Simulation summary

Compound & Symmetry & Case & lab value & Method & Remark & Result \\
\hline
orthorhombic Pb$_2$ZrRuO$_6$ & Amm2, no. 38 & - & - & GGA-PBEsol & - & N(E) within ~0.2 eV of E$_F$ 0.350 states/eV per atom; spin polarization near E$_F$ 2.06 % \\
tetragonal PbSiGe$_2$ & P$\bar{4}$m2, no. 115 & [100], [001] shear strain component = +4.5% & - & GGA-PBE & - & N(E) within ~0.2 eV of E$_F$ 0.096 states/eV per atom \\
tetragonal SrCr$_2$As$_2$ & I4/mmm, no. 139 & +3.6% [001] uniaxial strain, lateral dimensions fixed & SrCr2As2 (I4/mmm): ordered moment 1.9 μB (for Cr, give or take 0.1, at 12 K, by neutron diffraction, on a polycrystal) & r²SCAN & doubtful: it relaxed to a cell whose proportions differ from the given one's by over 8% & N(E) within ~0.2 eV of E$_F$ 0.701 states/eV per atom; largest local magnetic moment (spin contribution) 3.456 Bohr magnetons; E(ε) − E(0) 4.492 meV/atom; axial stress under uniaxial loading (tensile positive) 1.892 GPa \\
ZrSnSe$_2$Te$_2$ & - & nanosheet, strained +1.5% along both in-plane axes & - & GGA-PBEsol & - & N(E) within ~0.2 eV of E$_F$ 0.277 states/eV per atom; E(ε) − E(0) 3.869 meV/atom; avg. in-plane σ$_{2D}$ (tension > 0) 0.938 N/m \\
YScFe2O6 & P-3m1 & - & - & GGA-PBE & doubtful & N(E) within ~0.2 eV of E$_F$ 0.578 states/eV per atom; largest local magnetic moment (spin contribution) 3.568 Bohr magnetons \\
tetragonal ordered Cd$_{0.5}$Mg$_{0.5}$O & P4/nmm, no. 129 & - & - & DFT-LDA & - & N(E) within ~0.2 eV of E$_F$ 0.121 states/eV per atom \\
Pt & Fm-3m & - & - & rSCAN & - & N(E) within ~0.2 eV of E$_F$ 1.782 states/eV per atom; mean Fermi speed 4.217 10⁵ m/s \\
hexagonal Fe$_7$Ni & P$\bar{6}$m2, no. 187 & - & - & r²SCAN+rVV10 & - & N(E) within ~0.2 eV of E$_F$ 0.971 states/eV per atom; spin polarization near E$_F$ -73.78 %; largest local magnetic moment (spin contribution) 2.622 Bohr magnetons \\
rhombohedral AlBSb$_2$ & R3m, no. 160 & (0001) biaxial strain, ε = +2.25% & - & GGA-PBEsol & - & N(E) within ~0.2 eV of E$_F$ 0.044 states/eV per atom; E(ε) − E(0) 9.386 meV/atom; half-trace of the in-plane stress tensor (compression negative) 2.807 GPa \\
Cd3PBi & Cmme & at 2 GPa & - & GGA-PBE & doubtful & N(E) within ~0.2 eV of E$_F$ 0.311 states/eV per atom \\
InBP2 & R3m & - & - & GGA-PBEsol & doubtful & N(E) within ~0.2 eV of E$_F$ 0.100 states/eV per atom \\
Cr2Tl & I4/mmm & +1.5% biaxial strain in the (001) plane & - & DFT-LDA & - & N(E) within ~0.2 eV of E$_F$ 0.967 states/eV per atom; mean Fermi speed 2.865 10⁵ m/s \\
Fe4C & Pm-3m & on the lattice of V4C & - & LAK & - & N(E) within ~0.2 eV of E$_F$ 0.649 states/eV per atom; spin polarization near E$_F$ -72.65 %; largest local magnetic moment (spin contribution) 3.214 Bohr magnetons \\
Sc2BN3 & P-3m1 & - & - & DFT-LDA & - & N(E) within ~0.2 eV of E$_F$ 0.016 states/eV per atom \\
cubic Li$_2$PdAg & Fm$\bar{3}$m, no. 225 & - & - & r²SCAN & - & N(E) within ~0.2 eV of E$_F$ 0.251 states/eV per atom; mean Fermi speed 9.577 10⁵ m/s \\
orthorhombic Mg$_6$CuSn & Amm2, no. 38 & (001) biaxial strain, ε = +1% & - & GGA-PBE & - & N(E) within ~0.2 eV of E$_F$ 0.403 states/eV per atom; half-trace of the in-plane stress tensor (compression negative) 0.665 GPa \\